Calculated properties

PBE0@PBE gives MgZn5O6 (space group No. 157) a calculated band gap E_g of 3.6 eV.
GGA-PBE gives a 2D sheet of BiSbS3 an in-plane ⟨Y_2D⟩ of 71.58 N/m.
LAK gives ScBi2FeO6 (space group No. 146) ((0001) plane strained biaxially by +0.75%) (remark: not the ground state) a magnetic moment per atom of 0.5 Bohr magnetons per atom.
DFT-LDA predicts that ZrVS4 (space group No. 164) (remark: doubtful: it includes the strain energy of another functional's geometry) has a formation energy per atom of -1.3 eV per atom.
Experiment gives Mg2SiO4 (Fd-3m) a volume of 9.36 Å³/atom (diffraction). r²SCAN gives spinel dimagnesium silicate a cell volume per atom of 9 A^3/atom.
PBE+D3 predicts that BiSb3Se3Te3 (space group No. 160) (under uniaxial strain of +0.8% in the [100] direction) has a cell volume per atom of 31 A^3/atom.
MACE-MPA-0 (machine-learned potential) gives Bi2RuFeO6 (space group No. 146) a lowest zone-center optical phonon frequency (negative if imaginary) of 75.30 cm⁻¹.
As measured, CaF2 (Fm-3m) has a smallest direct gap of 12.1 eV (far-UV reflectance). GGA-PBE predicts that fluorite calcium difluoride has a calculated lowest direct band-gap energy E_dir of 7.682 eV.
When unstrained ZrO2 (baddeleyite, P21/c) is measured, the size of the birefringence is 0.07 (single crystal, at 589 nm). When unstrained ZrO2 (phase not stated) is measured, the refractive index is 2.13. When unstrained ZrO2 (tetragonal, P42/nmc) is measured, the electronic permittivity is 4.9 (orientation average). GGA-PBEsol gives rutile-type zirconium(IV) oxide (space group No. 136) ((001) plane strained biaxially by -0.5%) a lowest zone-center optical phonon frequency (negative if imaginary) of 104.8 cm⁻¹, a ⟨ε_∞⟩ of 5.159, a direction-averaged n(0) of 2.271 and a Δn (n_e − n_o) of 0.137.
In the lab, unstrained InAs (F-43m) shows a volume of 27.79 Å³/atom (diffraction). GGA-PBEsol gives zinc-blende InAs (space group F-43m) (+1% uniaxial strain along [001]) a cell volume per atom of 28 A^3/atom.
WC predicts that indium(II) telluride (space group No. 225) (at 1 GPa) has a DOS within ~0.2 eV of E_F of 0.472 states/eV per atom and an average Fermi velocity of 9.905 10⁵ m/s.
GGA-PBE predicts that Ti2HfCN2 (space group No. 156) has a formation energy per atom of -1.5 eV per atom.